1. AlIr₃Y₂ (R3̄m, No. 166): r2SCAN formation enthalpy -0.98 eV atom⁻¹
2. Zn₄NaSbAs₂ (R3̄m, No. 166): r2SCAN atomic volume 21.7 Å^3/atom
3. Sr₃N₂Te (P2₁/m, No. 11): r2SCAN theoretical E_g 0.00 eV
4. PaSbAs (P4/nmm): r2SCAN density 9.52 g/cm³, E_coh 4.70 eV atom⁻¹, density of states at the Fermi energy 0.635 per eV per atom
5. Ni₂BO₃F (Pna2₁, No. 33): r²SCAN+U atomic volume 9.5 Å^3/atom
6. BaGa2GeS6 (P1): HSEsol theoretical minimum direct band gap 3.81 eV, density 3.95 g/cm³, decomposition energy (negative if stable) -6 meV/atom; vs experiment: BaGa2GeS6 (trigonal, R3): band gap = 3.23 eV, density = 3.902 g/cm³ (X-ray density)
7. BaSi3P4S (I212121): HSE06 theoretical minimum direct band gap 1.17 eV
8. antimony selenide (P3̄m1, No. 164): r²SCANh atomic volume 28.6 Å^3/atom; vs experiment: Sb2Se3 (Pnma): volume = 26.92 Å³/atom (diffraction)
9. BiCs₂O₂I (C2/m, No. 12): r²SCANh theoretical E_g 2.51 eV
10. Sn₂TlNa (I4/mmm, No. 139): r2SCAN formation enthalpy -0.07 eV atom⁻¹
11. CoS₂O₆ (R3̄, No. 148): r²SCAN+U net magnetic moment μ 0.00 μB per atom
12. Ca2CuO2Br2 (I4/mmm): r²SCAN linear response magnon band width W_mag (linear-response method) 524 meV, θ_CW (linear response) -281 K, magnon velocity from linear response 168.6 km s⁻¹, mean-field Néel temperature T_N from linear-response theory 459 K
13. TiLiNaO₃ (C2/c, No. 15): HSE06 theoretical E_g 3.89 eV
14. Ag3VO4 (P1): HSE06 theoretical minimum direct band gap 3.03 eV
15. SrRbAs (P4/nmm, No. 129), start: HSE06: G₀W₀@HSE06 smallest direct quasiparticle gap from G0W0 on top of HSE06 2.31 eV, E_g^dir − E_g (HSE06+G0W0) 0.16 eV
16. Pt₂EuNa₂ (P3̄m1, No. 164): PBE formation enthalpy -0.37 eV atom⁻¹
17. GdScSb (P4/nmm): r²SCAN+rVV10 formation enthalpy -1.01 eV atom⁻¹
18. ReUC₂ (Pnma, No. 62): r2SCAN atomic volume 12.3 Å^3/atom
19. AgBa₂O₂Cl (P6̄m2, No. 187): r2SCAN r2SCAN-calculated ε_inf 3.51
20. rock-salt lithium bromide (Fm3̄m, No. 225): r²SCAN+rVV10 formation enthalpy -1.74 eV atom⁻¹; vs experiment: formation enthalpy = -350 kJ/mol (cubic)
21. NaNi2Si2 (I4/mmm): r2SCAN density 4.50 g/cm³, decomposition energy (negative if stable) 80 meV/atom, E_coh 4.24 eV atom⁻¹, density of states at the Fermi energy 0.50 per eV per atom
22. Ba(NH2)I (Pnma): diffusion Monte Carlo on cohesion (with LDA's fixed nodes) cohesive energy E_coh from diffusion quantum Monte Carlo 3.59 eV atom⁻¹
23. GaFeS₃ (Cmc2₁, No. 36): r²SCAN+rVV10 formation enthalpy -0.62 eV atom⁻¹
24. Au₂ICl₃ (P3₁12, No. 151): r2SCAN formation enthalpy -0.30 eV atom⁻¹
25. mercury peroxide (Pbca, No. 61): r²SCAN+rVV10 density 8.86 g/cm³, decomposition energy (negative if stable) 300 meV/atom, E_coh 2.17 eV atom⁻¹
26. TaLa₂KO₆ (P2₁/c, No. 14): PBE net magnetic moment μ 0.00 μB per atom
27. OsGaSr₂O₆ (P4/mmm, No. 123): r2SCAN formation enthalpy -2.24 eV atom⁻¹
28. CrNaCl₃ (Pnma, No. 62): r²SCAN+rVV10 largest atomic magnetic moment 3.44 μB, magnetisation μ_0M 0.44 T, lowest energy among non-FM spin configurations, referenced to FM 11.1 meV per magnetic atom
29. YLiSF₂ (P4mm, No. 99): r2SCAN atomic volume 15.5 Å^3/atom
30. SnCa₃S₄ (Pmn2₁, No. 31): HSE06 theoretical minimum direct band gap 1.46 eV
31. CeZrTaO6 (Cm): PBE net magnetic moment μ 0.11 μB per atom
32. Os₂Eu (Fd3̄m, No. 227): r2SCAN atomic volume 18.4 Å^3/atom